Calculated properties

- Sr2Pd4CuGa3 (space group #115): PBEsol density of states N(E) averaged over approximately EF ± 0.4 eV 0.477 states/eV per atom
- wurtzite BP (space group P63mc), Co substituting for B, 1 in 24: r2SCAN+rVV10 computed widest band gap in the vicinity of the Fermi level 0.390 eV, computed occupied-unoccupied gap 0.390 eV [measured: undoped BP (F-43m): band gap 2.2 eV (powder, optical spectroscopy)]
- PbTi2SnO6 (space group #38): N12 compression modulus 70 GPa
- InAl5As6 (space group #5): PBEsol compression modulus 69 GPa
- KIBr2 (space group #166), substitutional Te on the Br site, 1 in 14: LDA (remark: doubtful: it includes the strain energy of another functional's geometry) substitution energy 1.30 eV
- L12 Fe3Ni (space group Pm-3m), (111) surface, 6.0 Å film: PBEsol computed band gap Eg 0.00 eV
- La2Zr3Zn2 (space group #160): PBEsol density of states N(E) averaged over approximately EF ± 0.2 eV 0.793 states/eV per atom, Hill shear modulus 30.18 GPa, E_VRH 78.62 GPa, elastic stiffness constant C11 128.1 GPa, elastic stiffness constant C12 57.77 GPa, elastic stiffness constant C13 33.21 GPa
- W4Ru3Ir (space group Fmm2): r2SCAN density of states N(E) averaged over approximately EF ± 0.4 eV 0.932 states/eV per atom, alloy formation enthalpy from the Pmma parent compounds WIr and WRu -2.884 meV per atom